formula & symmetry & system & theory & remark & result & expt. \\
\hline
C13H10N4O5 & C2, monoclinic & at 1.5 GPa & rVV10 & doubtful & average electron effective mass 2.93 m₀ & - \\
La2Ir3AlSi4 & P-4m2, tetragonal & at 1.5 GPa & BEEF-vdW & - & D(E) averaged from about 0.2 eV below to about 0.2 eV above E_F 0.656 states/eV per atom & - \\
ordered Mg0.25Zn0.75Se & C2/m, monoclinic & - & DFT-r2SCAN & - & mean atomic volume 19.4 Å^3/atom & - \\
Ag7Cu & P4/mmm, tetragonal & -2% biaxial strain in the (110) plane & MACE-MPA-0 (machine-learned potential) & - & strain energy E_s 3.928 meV/atom; average of the two in-plane principal stresses (tension taken as positive) -1.952 GPa & - \\
LiTlTiF6 & P312 & -1.5% biaxial strain in the (0001) plane & HSE06+BSE & - & E_B of the lowest-lying direct exciton 2.188 eV; lowest bright exciton energy 3.688 eV; real part of the complex refractive index at 589 nm with excitonic effects 1.784 & - \\
Ni2In-type Mn2Sn & - & no spin & DFT-PBEsol & - & mean atomic volume 13.6 Å^3/atom & Mn2Sn (P63/mmc): volume = 15.23 Å³/atom (diffraction) \\
Zn7CuO8 & P4/mmm, tetragonal & +1% biaxial strain in the (110) plane & DFT-PBEsol & - & net magnetic moment μ 0.03 μ_B/atom & - \\
Hf3CdHg2Ga6 & C2/m, monoclinic & at 6 GPa & DFT-r2SCAN & - & maximum first-shell bond length around mercury 2.967 angstrom; relative volume change -4.791 % & - \\